Crystal, Space group, Case, experiment, Functional, Remark, Result
CoScSi, Pnma, -, "a = 6.401 Å (powder, Guinier X-ray diffraction, on the paper's own axes)", PBEsol, -, lattice parameter a 6.389 Å; b-axis length 3.956 Å; lattice parameter c 6.728 Å; crystallographic density Dx 5.155 g cm⁻³; mean nearest-neighbor separation 2.427 Å; shortest Sc–neighbor distance in the first coordination shell 2.679 Å
NiPt2Fe, P4/mmm, "ε_[001] = +2.4%, uniaxial", "unstrained NiPt2Fe (ferronickelplatinum, P4/mmm): a = 3.871, c = 3.635 Å, density 15.39 g/cm³", PBE, -, lattice parameter a 2.700 Å; lattice parameter c 7.580 Å; crystallographic density Dx 15.16 g cm⁻³; mean nearest-neighbor separation 2.690 Å; shortest Ni–neighbor distance in the first coordination shell 2.690 Å; maximum first-shell bond length around nickel 2.700 Å
Fe4Mn, I4/mmm, (001) plane strained biaxially by +2%, -, PBE, doubtful, lattice parameter a 2.495 Å; lattice parameter c 18.66 Å; crystallographic density Dx 7.957 g cm⁻³; mean nearest-neighbor separation 2.495 Å; shortest Mn–neighbor distance in the first coordination shell 2.495 Å; maximum first-shell bond length around manganese 2.495 Å
GdY2MoB7, Cmcm, -, -, PBE+U, -, lattice parameter a 3.486 Å; b-axis length 15.99 Å; lattice parameter c 9.523 Å